compound & symmetry & system & functional & remark & result & measured \\
\hline
trigonal CsKBaMnBr$_{6}$ & P3m1 & - & DFT (PBEsol) & - & highest phonon frequency at q = 0 for the cell used in the calculation 182.8 cm^-1; largest local spin magnetic moment μ$_{spin}$ 4.471 μ_B & - \\
tetragonal CdZn$_{2}$S$_{2}$Se & I$\bar{4}$m2 & at 2 GPa & r2SCAN meta-GGA & - & lattice parameter a 3.935 Å; lattice parameter c 16.94 Å; crystal density 4.890 g cm⁻³; ⟨d$_{NN}$⟩ 2.380 Å; minimum first-shell coordination distance d$_{min}$ of Se 2.423 Å; largest Se–ligand distance in the first coordination shell 2.423 Å & - \\
rhombohedral ordered GaP$_{0.2}$As$_{0.2}$Sb$_{0.6}$ & R3m & biaxial ε$_{∥}$ = +0.8%, (10$\bar{1}$0) plane & r2SCAN0+SOC & - & strain energy 1.588 meV atom⁻¹; average in-plane normal stress (+ tensile, − compressive) 1.215 GPa & - \\
hexagonal ZrNi$_{2}$Cu$_{3}$ intermetallic & P6/mmm & - & DFT (PBEsol) & - & computed E$_{gap}$ 0.0 eV & - \\
monoclinic CuAgIn intermetallic & Cc & - & r2SCAN meta-GGA & doubtful: the cell and its end members may not have kept one structure & ΔH$_{mix}$ relative to Ag$_{2}$In (C2/c) and Cu$_{2}$In (C2/c) 15.22 meV atom⁻¹ & - \\
trigonal In$_{6}$NP$_{2}$As$_{3}$ & P3m1 & (0001)-plane biaxial strain: +2%, cell clamped out of plane & DFT (PBEsol) & - & strain energy 8.796 meV atom⁻¹; average in-plane normal stress (+ tensile, − compressive) 2.709 GPa & - \\
Fe5In & P-3m1 & - & PET-OMat-S (machine-learned potential) & - & formation enthalpy 0.1 eV per atom & - \\
orthorhombic CuInAl$_{2}$Ga$_{2}$O$_{8}$ & Imm2 & - & DFT (PBEsol) & - & formation enthalpy -2.1 eV per atom & - \\
orthorhombic ordered Mg$_{0.2}$Cd$_{0.8}$S$_{0.2}$Se$_{0.8}$ & Imm2 & - & PET-OMat-S (machine-learned potential) & - & bulk modulus K 46 GPa & - \\
cubic LiYPtPb intermetallic & F$\bar{4}$3m & - & B3LYP & - & computed E$_{g}$^dir 1.167 eV & - \\
tetragonal WMo$_{2}$Pt intermetallic & P4$_{2}$/mmc & - & MACE-MPA-0 (machine-learned potential) & - & elastic constant C$_{44}$ 62.04 GPa; Poisson's ratio (Voigt–Reuss–Hill average) 0.379; polycrystalline longitudinal sound velocity 5.458 km s⁻¹; transverse sound velocity v$_{t}$ of the polycrystalline aggregate 2.410 km s⁻¹; θ$_{D}$ from the mean sound velocity 323.6 K & - \\
tetragonal potassium cesium oxide (KCsO) & P4/nmm & - & SevenNet-l3i5 (machine-learned potential) & without LO-TO splitting & highest phonon wavenumber at q = 0 (without LO–TO splitting) 325 cm^-1 & - \\
tetragonal RuPdGa$_{2}$ intermetallic & P4/mmm & - & DFT (PBEsol) & doubtful & avg. Fermi velocity v$_{F}$ 5.405 10⁵ m/s & - \\
AuIn2Ag2Sb & R-3m & - & HSE06 hybrid DFT & doubtful: it includes the strain energy of another functional's geometry & formation enthalpy -0.1 eV per atom & - \\
LuAl3O6 & R3 & - & MACE-MPA-0 (machine-learned potential) & - & bulk modulus K 192 GPa & - \\
monoclinic PoCl & C2/m & - & optPBE-vdW & - & formation enthalpy -0.6 eV per atom & - \\
cubic ordered Sc$_{0.75}$In$_{0.25}$N & Pm$\bar{3}$m & -1% axial strain in the [111] direction & MACE-MPA-0+D3(BJ) (machine-learned potential) & - & mean atomic volume 11 Å3/atom & - \\
rhombohedral yttrium gold selenide (YAuSe$_{2}$) & R$\bar{3}$m & - & DFT (PBEsol) & - & lowest optical phonon frequency at Γ (imaginary shown as negative) 50.49 cm^-1; average electronic part of the relative permittivity 7.026; static refractive index n(0) averaged over directions 2.651; Δn (n$_{e}$ − n$_{o}$) 0.498 & - \\
Ba2Pd3 & Immm & - & BEEF-vdW & - & formation enthalpy -0.6 eV per atom & - \\
tetragonal ordered K$_{0.5}$Rb$_{1.5}$In$_{2}$PbSn & I4mm & - & DFT (PBEsol) & - & formation enthalpy -0.2 eV per atom & - \\
Sn2GeSi2 & R-3m & -1.6% biaxial strain in the (0001) plane & DFT-LDA & - & density of states within about 0.2 eV of the Fermi energy 0.164 states/eV per atom; strain energy 5.191 meV atom⁻¹; average in-plane normal stress (+ tensile, − compressive) -2.137 GPa & - \\
monoclinic barium lanthanum niobium oxide (Ba$_{2}$LaNbO$_{6}$) & C2/m & -1% axial strain in the [010] direction & r2SCAN meta-GGA & - & mean atomic volume 16 Å3/atom & unstrained Ba2LaNbO6 (C2/m): volume = 16.10 Å³/atom (diffraction) \\
GaAlWO6 & P-31c & on the lattice of InAlWO6 & DFT (PBEsol) & - & computed E$_{g}$^dir 2.363 eV & - \\
hexagonal Sc$_{3}$RuGa$_{2}$Al$_{3}$ intermetallic & P$\bar{6}$2m & - & r2SCAN meta-GGA & - & phonon-limited in-plane resistivity ρ$_{ab}$ at 300 K 27.77 μΩ cm; 300 K lattice-scattering resistivity along c 21.97 μΩ cm; λ$_{ep}$ 0.269; electron mean free path at 300 K 7.942 nm & - \\